PBE run on TaNbFe4In2 (R-3m), -1.2% (0001) biaxial strain finished: volume = 14 Å³/atom
HSE03 run on Si5Ge7 (Cm) (remark: doubtful: the step to a band edge, which was taken from another method's bands, may not hold here) finished: theoretical band gap = 0.7 eV
mBJ run on NaTaS3 (Cc), under an applied pressure of 2 GPa finished: theoretical band gap = 0.7 eV
PBE+D3(BJ) run on Pd3P2S8 (P-3m1), under uniaxial strain of -1.5% in the [1-100] direction finished: mean transverse strain = 0.441 %
LDA run on Pb2Ge2Se3Te (Pm) (remark: doubtful: the gap is so narrow that the bands may be inverted) finished: mean electron effective mass = 0.32 m_e
PBE run on β-NiZn (Pm-3m) finished: density of states within about 0.2 eV of the Fermi level = 0.596 states/eV per atom, energy relative to the P4/mmm structure = 14.22 meV/atom
PBE run on Ga3AlO6 (Cm), -0.8% (100) biaxial strain finished: energy relative to the unstrained cell = 1.098 meV/atom, mean in-plane stress, positive in tension = -1.932 GPa
WC run on TiSe2, sheet, using the TaSe2 cell parameters finished: work function = 5.4 eV
BLYP run on hcp Sn (P63/mmc) (remark: without LO-TO splitting) finished: highest zone-center phonon frequency = 60 cm-1; vs observed: Sn (beta-Sn, body-centred tetragonal, I41/amd): highest zone-centre phonon = 125.1 cm⁻¹ (300 K, Raman scattering)
PBE run on ZrNbN2 (R-3m) finished: volume = 11 Å³/atom
PBEsol run on K3InF6 (Fm-3m) finished: mean electron effective mass = 0.58 m_e
PBE+D3(BJ) run on zinc-blende AlAs, under an applied pressure of 2 GPa finished: volume = 22 Å³/atom; vs observed: AlAs (F-43m) at ambient pressure: volume = 22.67 Å³/atom (diffraction)
r²SCAN run on m-Ni4B3, +3% (100) biaxial strain finished: density of states within about 0.4 eV of the Fermi level = 0.419 states/eV per atom
optB88-vdW run on HfSn2S5Se, sheet, under an in-plane biaxial strain of +1.5% (remark: doubtful) finished: ionization energy = 6.9 eV
PBE run on Si2CO6 (C2), under uniaxial strain of -1% in the [010] direction finished: theoretical smallest direct gap = 6.285 eV
PBEsol run on Fe3PdN (Pm-3m) finished: density of states within about 0.2 eV of the Fermi level = 0.891 states/eV per atom, spin polarisation near the Fermi level = -57.58 %, shear modulus (Hill average) = 98.33 GPa, Young's modulus (Hill average) = 256.2 GPa, elastic constant C11 = 369.0 GPa, elastic constant C12 = 140.5 GPa
PBE run on Ga4NP2As (R3m) finished: density = 4.643 g/cm³, mean distance to the nearest neighbour = 2.248 Å, lattice constant a = 3.785 Å, lattice constant c = 37.16 Å, mean distance from the Ga site to its first shell of neighbours = 2.318 Å
PBE run on wurtzite GaAs finished: shear modulus (Hill average) = 39.86 GPa, Young's modulus (Hill average) = 97.83 GPa, energy relative to the zinc blende structure = 12.91 meV/atom; vs observed: GaAs (F-43m): Young's modulus = 117 GPa; GaAs (phase not stated): shear modulus = 46.6 GPa (isotropic average)
PBEsol run on Cu3AsS4 (Pmn21), +1.5% biaxial strain in the (001) plane finished: lattice constant a = 7.443 Å, lattice constant b = 6.458 Å, lattice constant c = 6.035 Å, density = 4.509 g/cm³, mean distance to the nearest neighbour = 2.262 Å, shortest distance from Cu to its first shell of neighbours = 2.259 Å; vs observed: Cu3AsS4 (Pmn21): a = 7.426, b = 6.452, c = 6.163 Å (diffraction, on the paper's own axes); unstrained Cu3AsS4 (enargite, Pmn21): density = 4.4 g/cm³ (mineral, specific gravity)
PBEsol+D3(BJ) run on HgZn5Te6 (Pm) finished: hole mass (harmonic mean over directions) = 0.145 m_e
r²SCAN run on NaVAs2O7 (C2) finished: largest spin moment on one atom = 1.840 μB
LDA run on W2MoReTe8 (Pmm2) (remark: doubtful: it includes the strain energy of another functional's geometry) finished: formation energy = -0.1 eV/atom
PBE run on LaCeCu2Sn2 (P-3m1), +1.5% biaxial strain in the (11-20) plane finished: volume = 25 Å³/atom
r²SCAN run on NaFeTi2F11 (C2/m) finished: net magnetic moment = 0.3 μB/atom